Computed values

Au1 Ba1 Br1 (P3̄m1, No. 164) / r2SCAN+rVV10 / V/N: 35 A^3/atom
Dy2 O2 Te1 (C2/c, No. 15) / HSE06 / V/N: 19 A^3/atom; vs experiment: Dy2 O2 Te1 (I4/mmm): volume 19.09 Å³/atom (diffraction)